First-principles data

Formula; Space group; System; Method; Remark; Result; measured
B1 LiF; -; +1.6% [001] uniaxial strain, lateral dimensions fixed; WC; -; calculated energy gap 8.96 eV; unstrained LiF (NaCl structure, Fm-3m): band gap 13.6 eV
Ti2CuAl3; Cm; +0.75% biaxial strain in the (010) plane; r2SCAN; -; V/N 15.2 Å3/atom; -
spinel Sn3N4; #227; -; r2SCAN; -; calculated energy gap 0.93 eV; band gap 1.6 eV (powder, soft X-ray absorption and emission spectroscopy)
CaZn2P2; #164; under biaxial strain of +2% in the (0001) plane; SCAN; -; V/N 19.4 Å3/atom; unstrained CaZn2P2 (P-3m1): volume 19.31 Å³/atom (diffraction)
Ca6BiSiN2; Fm-3m; -; PBEsol; -; "Poisson's ratio (Hill) 0.196; longitudinal wave speed c_L in a polycrystal 5.667 km/s; speed of sound (shear waves, polycrystal) 3.486 km/s; elastic-constant Debye temperature T_D 408.7 K"; -
Si3Sb4; #176; -; PBEsol; doubtful; density of states within about 0.4 eV of the Fermi energy 0.283 states/eV per atom; -
epsilon-Cu3Sn; #59; uniaxial strain ε = -2% along [001]; BLYP; -; V/N 15.6 Å3/atom; unstrained Cu3Sn (Pmmn): volume 14.05 Å³/atom (diffraction)
CuTiS2; #166; -; PBEsol; -; V/N 17.3 Å3/atom; -
WMoS2Se2; #187; under biaxial strain of +0.5% in the (0001) plane; PBE+D3(BJ); -; out-of-plane strain ε_⊥ for the (0001) orientation -0.178 %; -
WMoN2; #194; -; PBEsol; -; "lattice parameter a 2.832 Å; unit cell dimension c 11.43 Å; theoretical density 12.88 g/cc; mean nearest-neighbour distance 2.160 Å; d_min(W–first shell) 2.194 Å; maximum distance from W to its first-shell neighbors 2.194 Å"; -
Y3ScO6; #146; under biaxial strain of -0.5% in the (10-10) plane; PET-OMAD-S (machine-learned potential); -; "strain energy E_s 0.427 meV atom⁻¹; average in-plane stress (tensile positive) -1.053 GPa"; -
SnSb; #191; pressurized to 6 GPa; PBEsol+D3(BJ)+SOC; -; "density of states within about 0.2 eV of the Fermi energy 0.487 states/eV per atom; ⟨v_F⟩ 13.69 10⁵ m/s"; -
AlBN2; #156; -; LDA; -; calculated lowest direct bandgap 5.548 eV; -
SnSi3C2Ge2; #156; -; LDA; -; density of states within about 0.4 eV of the Fermi energy 0.131 states/eV per atom; -
Cu3V2Sb4; #194; uniaxial strain ε = -1.5% along [1-100]; PBEsol; -; V/N 17.8 Å3/atom; -
CaPbHf2O6; #123; -; PBEsol; -; "elastic constant C33 371.5 GPa; elastic constant C44 50.56 GPa; Poisson's ratio (Hill) 0.298; longitudinal wave speed c_L in a polycrystal 5.829 km/s; speed of sound (shear waves, polycrystal) 3.127 km/s; elastic-constant Debye temperature T_D 435.4 K"; -
ZrSi5Ge5C; #8; -; LDA; doubtful: it includes the strain energy of another functional's geometry; heat of formation 0.07 eV/atom; -
LaScAl2O6; #164; using the LaYAl2O6 cell parameters; PBE; -; "mean nearest-neighbour distance 1.971 Å; average Sc-site bond length (6 nearest neighbors) 2.258 Å"; -
Li3Cd; #225; -; r2SCAN; -; bulk modulus 23 GPa; -
V3Mn; Cmmm; -1.2% uniaxial strain along [001]; PBE; -; "maximum distance from Mn to its first-shell neighbors 2.938 Å; average strain perpendicular to the loading direction 0.455 %"; -
KNa3EuSn6; #194; -; PBE+U; -; heat of formation -0.29 eV/atom; -
LiC; #71; under biaxial strain of -2.25% in the (100) plane; GLLB-SC; -; calculated lowest direct bandgap 5.982 eV; -
Ni2B; I4/mcm; +2% biaxial strain in the (110) plane; PBE; -; out-of-plane strain ε_⊥ for the (110) orientation -1.466 %; -
6H-SiC; #186; P63mc configuration 1 prior to optimization; PBE; doubtful: it includes the strain energy of another functional's geometry; energy difference ΔE with respect to the P3m1 phase -0.28 meV atom⁻¹; -